Simulation summary

Crystal	Space group	System	Method	Remark	Result	measured
cobalt platinum silicide (Co₃PtSi₈)	Cmmm	-	PBE	-	D(E) averaged from about 0.4 eV below to about 0.4 eV above E_F 0.281 states/eV per atom	-
Ga5AlN5P	P3m1	+1.5% biaxial strain in the (0001) plane	PBE	-	D(E) averaged from about 0.4 eV below to about 0.4 eV above E_F 0.044 states/eV per atom; energy difference ΔE with respect to the unstrained lattice 5.609 meV per atom; average in-plane stress (tensile positive) 4.562 GPa	-
Pt2S2SeTe	P3m1	-	r²SCAN+rVV10	doubtful	D(E) averaged from about 0.4 eV below to about 0.4 eV above E_F 0.549 states/eV per atom	-
titanium niobium nitride (Ti₂NbN₃)	Pmmm	[001]–[010] shear strain: +1.5%	PBEsol	-	D(E) averaged from about 0.4 eV below to about 0.4 eV above E_F 0.424 states/eV per atom; energy difference ΔE with respect to the unstrained lattice 1.000 meV per atom; shear stress 2.165 GPa	-
HfSi₇C₄Ge₄	P3m1	-	LDA	-	D(E) averaged from about 0.4 eV below to about 0.4 eV above E_F 0.296 states/eV per atom	-
tungsten molybdenum vanadium telluride (WMo₂VTe₈)	Pm	+2.4% equibiaxial strain in (001), other strain components zero	PBE+D3(BJ)	-	D(E) averaged from about 0.4 eV below to about 0.4 eV above E_F 0.401 states/eV per atom; energy difference ΔE with respect to the unstrained lattice 14.85 meV per atom; average in-plane stress (tensile positive) 3.971 GPa	-
tantalum molybdenum carbide (Ta₃Mo₃C₄)	P3m1	biaxially strained by +1.6% in the (0001) plane	PBE	-	D(E) averaged from about 0.4 eV below to about 0.4 eV above E_F 0.478 states/eV per atom; energy difference ΔE with respect to the unstrained lattice 9.292 meV per atom; average in-plane stress (tensile positive) 7.776 GPa	-
tantalum niobium carbide (Ta₆NbC₇)	R3̄m	-	revTPSS	-	D(E) averaged from about 0.4 eV below to about 0.4 eV above E_F 0.315 states/eV per atom	-
lacunar spinel V₄GaS₈	F4̄3m	-	LDA (VWN)	-	D(E) averaged from about 0.4 eV below to about 0.4 eV above E_F 0.731 states/eV per atom; max. atomic spin moment m_s 0.000 Bohr magnetons	V4GaS8 (rhombohedral lacunar spinel, R3m): ordered moment = 0.22 μB (for V, 1.5 K, powder neutron diffraction)
titanium platinum selenide (TiPt₃Se₈)	C2/m	biaxially strained by +1.2% in the (100) plane	r²SCAN+D3(BJ)	-	D(E) averaged from about 0.4 eV below to about 0.4 eV above E_F 0.269 states/eV per atom; energy difference ΔE with respect to the unstrained lattice 2.706 meV per atom; average in-plane stress (tensile positive) 1.617 GPa	-
iron orthoniobate (FeNbO₄)	Cmmm	non-spin-polarized	LAK	doubtful	D(E) averaged from about 0.4 eV below to about 0.4 eV above E_F 0.567 states/eV per atom	-
Sn	Pm-3m	-	TPSS	-	D(E) averaged from about 0.4 eV below to about 0.4 eV above E_F 0.549 states/eV per atom	-